Sr2H2ClBr (P4mm), at 4 GPa / GW (G₀W₀@LDA) / calculated lowest direct band-gap energy E_dir: 5.598 eV
MgNiFe4O8 (R3m), -2.4% biaxial strain in the (0001) plane, other dimensions held / LDA+U (remark: not the ground state) / magnetic moment per atom: 1.6 Bohr magnetons per atom [expt.: MgNiFe4O8 (alloy, Fd-3m): saturation moment per atom 0.2132 μB (nanostructure, 5 K, SQUID saturation magnetization)]
ordered Sn₀.₅Ge₀.₅ (Pmma) / GFN1-xTB (tight binding) / volume per atom: 28 Å³/atom
PtAgCuTa (Pmmm) / PET-OMat-S (machine-learned potential) / volume per atom: 16 Å³/atom
cubic BTO / hybrid DFT (HSE06) / calculated lowest direct band-gap energy E_dir: 3.232 eV [expt.: band gap 3.41 eV (thermal gap from high-temperature equilibrium conductivity (above 600 C), conductivity minimum vs PO2)]
NbMoSe₃Te (P3m1), ε_biax = -1% in the (0001) plane / DFT-LDA / average DOS within approximately ±0.2 eV of the Fermi level: 0.661 states/eV per atom
Ti₅Te₂Se₂ (C2/m), ε_biax = -3.6% in the (100) plane / DFT (PBEsol) / average DOS within approximately ±0.2 eV of the Fermi level: 0.687 states/eV per atom / total energy per atom referenced to zero strain: 22.90 meV per atom / average of the two in-plane principal stresses (tension taken as positive): -5.811 GPa
BaAl₂HfO₆ (R32) / DFT (r2SCAN) (remark: without LO-TO splitting) / highest Γ-point phonon frequency: 764 cm-1
Au3Cd (Pm-3m), at 3 GPa / DFT (PBE) / volume per atom: 18 Å³/atom [expt.: Au3Cd (P4/mmm) at ambient pressure: volume 17.46 Å³/atom (diffraction)]
LuNi2 Laves phase (Fd-3m), -0.8% uniaxial strain along [001] / DFT (PBE) / calculated E_gap: 0.0 eV
Al₃Nb₃N₈ (P6̄), external pressure of 15 GPa / HSE06@PBE / calculated E_gap: 1.9 eV
Zn2Ga2Te5 (P-3m1) / PBE+D3(BJ) / cell parameter a: 4.046 Å / unit-cell parameter c: 15.52 Å / ρ: 6.854 g/cm3 / mean nearest-neighbor separation: 2.799 Å
HfZr2TiO8 (P-4m2), at 16 GPa / DFT (PBEsol) / change in cell volume: -6.730 %
Al₃P₂As (P3m1), +0.75% strain applied along the [0001] axis / SevenNet-0 (machine-learned potential) (remark: without LO-TO splitting) / highest Γ-point phonon frequency: 400 cm-1
NaSn2 (I4/mmm) / DFT (r2SCAN) (remark: doubtful) / average band velocity magnitude at EF: 8.786 10⁵ m/s
Ba₂ZrPbO₆ (P4/mmm) / DFT (PBE) / C33: 233.5 GPa / C44: 69.93 GPa